{"formula": "(010)-oriented orthorhombic Cu2GeSe3 surface", "sg": "Imm2", "case": "17.5 Å thick", "xc": "PBEsol", "D(E) averaged from about 0.2 eV below to about 0.2 eV above EF [states/eV per atom]": 0.141}
{"formula": "(10-10)-oriented Mg3Pd4Al2 surface", "sg": "P-3m1", "case": "11.3 Å thick", "xc": "HSE03", "work function Φ [eV]": 3.8}
{"formula": "Pb2CoTeO6", "sg": "C2/m", "case": "v_{Pb}^× defect, 30-atom host supercell", "xc": "HSE06", "remark": "doubtful: a label or description may not fit the structure that was computed", "average outward displacement of the defect's nearest neighbors [Å]": 0.195}
{"formula": "InGa3Se4", "case": "Al substituting for Ga (site 3 of 3) in a sheet, 1 in 12", "xc": "PBEsol", "remark": "doubtful", "electron affinity [eV]": 4.0}
{"formula": "LaPdAgSn2", "sg": "P4/nmm", "case": "H_{i}^× defect, 30-atom supercell, referenced to the pure elements", "xc": "PET-OMat-S (machine-learned potential)", "E_form [eV]": 0.3}
{"formula": "Ta7PbW8", "sg": "C2/m", "case": "short dopant–dopant distance", "xc": "HSE06", "D(E) averaged from about 0.4 eV below to about 0.4 eV above EF [states/eV per atom]": 0.474}
{"formula": "(001)-oriented HfCoSi surface", "sg": "Pnma", "case": "3.5 Å thick", "xc": "BEEF-vdW", "work function Φ [eV]": 3.8}
{"formula": "TiTaMnIr", "case": "film, in (110) orientation,, slab thickness of about 9 Å", "xc": "LDA", "remark": "doubtful", "largest atomic spin magnetic moment [μ_B]": 0.000}
{"formula": "Ba4Ru4AsP3", "sg": "I4mm", "xc": "r²SCAN", "ΔHf [eV/atom]": -0.9}
{"formula": "(110)-oriented Pt5Ge surface", "sg": "C2/m", "case": "4.5 Å thick", "xc": "BEEF-vdW", "remark": "doubtful: it includes the strain energy of another functional's geometry", "surface energy σ [J/m²]": 1.3}
{"formula": "YIr4B4", "sg": "P42/n", "case": "S_{B} defect, on 1 of 16 sublattice sites", "xc": "HSE06", "D(E) averaged from about 0.4 eV below to about 0.4 eV above EF [states/eV per atom]": 0.226}
{"formula": "Ag3SF2", "sg": "Immm", "case": "(010) surface, 9.8 Å film", "xc": "MS-B86bl", "remark": "doubtful: it includes the strain energy of another functional's geometry", "surface energy σ [J/m²]": 0.1}
{"formula": "(110)-oriented TiMnFePt surface", "sg": "F-43m", "case": "6.4 Å thick", "xc": "PET-OMat-S (machine-learned potential)", "surface energy σ [J/m²]": 1.9}
{"formula": "Mn3As", "sg": "P21/m", "xc": "PBEsol", "remark": "doubtful: it relaxed to a cell whose proportions differ from the given one's by over 8%", "D(E) averaged from about 0.4 eV below to about 0.4 eV above EF [states/eV per atom]": 0.736, "largest atomic spin magnetic moment [μ_B]": 2.907}
{"formula": "(100)-oriented Sr2SnSb2 surface", "sg": "P4/mbm", "case": "16.4 Å thick", "xc": "r²SCAN+SOC", "surface energy σ [J/m²]": 0.3}
{"formula": "cubic KTaO3", "experiment": "shear modulus 124 GPa, Young's modulus 316 GPa, C11 431 GPa (cubic, single crystal, 298 K), C12 103 GPa (cubic, single crystal, 298 K), C44 109 GPa (at room temperature), Poisson's ratio 0.27", "xc": "r²SCAN", "Hill shear modulus [GPa]": 134.9, "E_VRH [GPa]": 333.3, "C11 [GPa]": 462.5, "C12 [GPa]": 83.84, "C44 [GPa]": 107.2, "Poisson's ratio νH in the Hill approximation": 0.235}